crystal; symmetry; case; experiment; method; result
rhombohedral Bi2Te3; R-3m; -; volume 33.95 Å³/atom (diffraction); r2SCAN meta-GGA; atomic volume 36.8 A^3/atom
ScCu2; I4/mmm; -; -; r2SCAN meta-GGA; atomic volume 14.8 A^3/atom
CuP2; P21/c; using the r²SCAN-relaxed structure; -; HSE06 with spin-orbit coupling; computed smallest direct gap 1.56 eV
Fe4O5; Cmcm; -; -; DFT (PBE); "isotropic shear modulus 56.2 GPa; E_iso 152 GPa; polycrystalline Poisson's ratio ν 0.354; elastic stiffness c11 290 GPa; elastic stiffness c12 131 GPa; elastic stiffness c13 114 GPa"
AuI; P42/ncm; -; a = 4.36 Å (AuI type, tetragonal); r2SCAN-L; "lattice parameter a 4.451 angstrom; unit cell dimension c 14.264 angstrom"
β-brass (CuZn); -; -; Debye temperature 299 K; r2SCAN+D3; "speed of sound for longitudinal waves 4.81 km/s; shear wave velocity 2.23 km/s; T_D 293 K"
BaMnF4; Cmc21; -; -; revPBE; "isotropic shear modulus 17.9 GPa; E_iso 47.7 GPa; polycrystalline Poisson's ratio ν 0.331; elastic stiffness c11 101 GPa; elastic stiffness c12 30.2 GPa; elastic stiffness c13 48.0 GPa"
double perovskite Ba2MgWO6; -; -; -; r2SCAN meta-GGA; formation energy -3.02 eV atom⁻¹
Na2ZnGe2S6; Cc; -; band gap 3.25 eV; HSEsol; computed smallest direct gap 3.49 eV
β-K3AlF6; I4/m; -; -; DFT (PBE); "lattice parameter a 13.559 angstrom; unit cell dimension c 8.736 angstrom"
MnP-type IrSi; Pnma; -; a = 5.558, b = 3.211, c = 6.273 Å (diffraction, on the paper's own axes); revTPSS; "lattice parameter a 5.546 angstrom; b-axis length 3.163 angstrom; unit cell dimension c 6.321 angstrom"
CaAlSiN3; Cc; -; CaAlSiN3 (alloy, Cmc21): band gap 5.0 eV; MS2; computed VBM–CBM gap 3.69 eV
BiO(IO3); Pca21; -; volume 14.96 Å³/atom (296 K, diffraction); HSEsol; atomic volume 14.5 A^3/atom
MgCu2; Fd-3m; -; volume 14.42 Å³/atom (diffraction); revPBE+D3; atomic volume 13.4 A^3/atom
Sc5Ga3; P63/mcm; -; formation enthalpy -475 kJ/mol (give or take 0.021, by high-temperature direct synthesis calorimetry); BEEF-vdW, with its ensemble's spread; formation energy -0.50 eV atom⁻¹
spinel Co3O4; -; -; a = 8.084 Å (spinel); r2SCAN+rVV10; lattice parameter a 8.023 angstrom